formula & symmetry & system & method & remark & result & experiment \\
\hline
tetragonal MnO6SbSr2 & I4/m & - & HSE06 & - & computed minimum direct energy gap 3.00 eV; density 5.99 g/cm^3; ΔE vs. competing phases -15 meV/atom & - \\
cubic Cd3OTi3 & Fd-3m & - & PBEsol & - & shear modulus G 49 GPa; Young's modulus 130 GPa & - \\
tetragonal AgClO4Pb4 & P4/n & - & r2SCAN+rVV10 & - & volume per atom 21 Å³/atom & volume = 21.02 Å³/atom (diffraction) \\
monoclinic Ho3NOSe2 & C2/m & Ni in an interstitial position (Ni(i)) & the study of a defect in HSE06 (with r2SCAN's lattice and size correction) & 4f levels left out & E_C − E_D (HSE06) 1.30 eV; HSE06 ionization energy of the deepest defect level, measured from the nearer band edge 1.30 eV & - \\
orthorhombic Br3PbRb & Cmcm & (010) face & r2SCAN+rVV10 & - & γ_surf 0.3 J m-2 & - \\
orthorhombic CoIr & Pmma & (001) face & r2SCAN & - & WF 4.9 eV & - \\
BaSrCuSi & Amm2 & - & r2SCAN & - & net magnetic moment μ 0.0 μ_B/atom & - \\
tetragonal BaNb4O6 & P4/mmm & neutral vacant O site (Va(O)), in the oxygen-rich limit & r2SCAN & - & energy of formation 5.7 eV & - \\
NiIrSi & Pnma & (210) surface & RPBE & - & E_ads(H) from RPBE -0.492 eV & - \\
orthorhombic Co3Fe2Th & Cmmm & - & r2SCAN & - & density 9.76 g/cm^3; ΔE vs. competing phases 149 meV/atom; crystal binding energy relative to isolated atoms 4.94 eV/atom; DOS at the Fermi level 0.70 per eV per atom & - \\
YAlO3 & Pnma & - & G₀W₀@r2SCAN & - & computed QP gap at the G0W0 level 8.37 eV & - \\
tetragonal CMgN2 & I-42d & - & r2SCAN & - & volume per atom 14 Å³/atom & - \\
tetragonal B2Mg2Rh5V & P4/mbm & (100) face & r2SCAN+rVV10 & - & γ_surf 2.5 J m-2 & - \\
monoclinic C2HgN2S2 & C2/m & (001) face & band alignment (HSE06, as a correction to r2SCAN+rVV10) & - & lower of the HSE06 electron and hole injection barriers from GaAs 0.42 eV; HSE06 valence band offset (hole barrier) from GaAs at the most stable surface 1.48 eV; conduction-band discontinuity with respect to GaAs (HSE06 hybrid functional, lowest-energy surface) 0.42 eV & - \\
chalcopyrite GaLiTe2 & - & - & HSE06 & - & position of the strongest Raman peak above 50 cm⁻¹ (HSE06) 119 cm⁻¹; HSE06-calculated scattering efficiency S of the strongest Raman band above 50 cm⁻¹ 1830.9 10⁻⁹ per cm and steradian; HSE06 differential Raman cross section per unit volume summed over all non-LO lines above 50 cm⁻¹ 4134.9 10⁻⁹ per cm and steradian; HSE06 area fraction of the strongest peak in the Raman spectrum 44 %; ω_max(Γ) in HSE06 without LO-TO splitting 308 cm⁻¹ & highest zone-centre phonon = 340 cm⁻¹ (Raman and infrared spectra) \\
tetragonal Hg2P4SiSn & I-4 & - & r2SCAN+rVV10 & - & elongation ratio of the Wulff shape 1; equilibrium morphology flatness 1; percentage of total facet area from the dominant form in the equilibrium morphology 30 %; average surface energy of the equilibrium crystal shape 0.80 J m-2; formation energy at a particle size of 5 nm 0.082 eV/atom; sphericity of the Wulff shape 0.97 & - \\